CrMn2Ga (Fm-3m), -1.2% biaxial strain in the (001) plane
functional: r²SCAN
remark: doubtful: the run may have ended in a false, metastable or unconverged electronic or spin state
lowest zone-center optical phonon frequency (negative if imaginary): 151.3 cm⁻¹

hexagonal molybdenum phosphide, +3% biaxial strain in the (11-20) plane
functional: r²SCAN
lowest zone-center optical phonon frequency (negative if imaginary): 360.1 cm⁻¹

NiRu3Co4 (C222)
functional: PET-OMat-S (machine-learned potential)
lowest zone-center optical phonon frequency (negative if imaginary): 107.8 cm⁻¹

copper metasilicate (CuSiO3) (Pmma), -0.5% biaxial strain in the (001) plane
functional: rVV10
remark: not the ground state
lowest zone-center optical phonon frequency (negative if imaginary): 49.05 cm⁻¹

Te4Sb3AsCl4 (Cm)
functional: rVV10
lowest zone-center optical phonon frequency (negative if imaginary): 37.53 cm⁻¹

InHBrI (R3m)
functional: DFT-LDA
lowest zone-center optical phonon frequency (negative if imaginary): 26.34 cm⁻¹

Na4Zn (I4/mmm)
functional: AM05
lowest zone-center optical phonon frequency (negative if imaginary): 49.27 cm⁻¹

NaYRuH6 (F-43m)
functional: r²SCAN
lowest zone-center optical phonon frequency (negative if imaginary): 169.4 cm⁻¹
⟨ε∞⟩: 4.897
long-wavelength refractive index n∞ averaged over polarisation directions: 2.213
refractive index difference ne − no: 0.000

dihafnium silicide (Hf2Si) (I4/mcm), -1.2% biaxial strain in the (001) plane
functional: r²SCAN
lowest zone-center optical phonon frequency (negative if imaginary): 110.4 cm⁻¹

wurtzite boron nitride, +1% biaxial strain in the (11-20) plane
functional: GGA-PBEsol
lowest zone-center optical phonon frequency (negative if imaginary): 465.8 cm⁻¹
directionally averaged lattice thermal conductivity κL at 300 K: 636.3 W m-1 K-1
κL (⊥ c, 300 K): 655.5 W m-1 K-1
c-axis lattice thermal conductivity at 300 K: 597.9 W m-1 K-1
directionally averaged lattice thermal conductivity at 300 K without isotope scattering: 1203 W m-1 K-1
measured: unstrained BN (P63/mmc): thermal conductivity 4.8 W/(m K) (along c, 295 K, time-domain thermoreflectance); unstrained BN (cubic, F-43m): thermal conductivity 740 W/(m K) (296 K); unstrained BN (hexagonal, P63/mmc): thermal conductivity 400 W/(m K) (in the basal plane, 298 K, bulk, approximate)

wurtzite indium(III) antimonide, -4.5% biaxial strain in the (0001) plane, other dimensions held
functional: r²SCAN
lowest zone-center optical phonon frequency (negative if imaginary): 23.86 cm⁻¹

ordered HfSe1.5Te0.5 (P3m1), -2.25% uniaxial strain along [1-100], other dimensions held
functional: rVV10
lowest zone-center optical phonon frequency (negative if imaginary): 21.45 cm⁻¹

Zn2SnGeP4 (I-4)
functional: r²SCAN
lowest zone-center optical phonon frequency (negative if imaginary): 93.18 cm⁻¹

magnesium silicide (Mg2Si) (Fm-3m)
functional: HISS
lowest zone-center optical phonon frequency (negative if imaginary): 267.0 cm⁻¹

SrH2PbO2BrCl (Cm), +1% uniaxial strain along [100]
functional: r²SCAN
lowest zone-center optical phonon frequency (negative if imaginary): 50.05 cm⁻¹
⟨ε∞⟩: 3.518
long-wavelength refractive index n∞ averaged over polarisation directions: 1.876

K2N3I (P4/mbm)
functional: r²SCAN
lowest zone-center optical phonon frequency (negative if imaginary): 45.86 cm⁻¹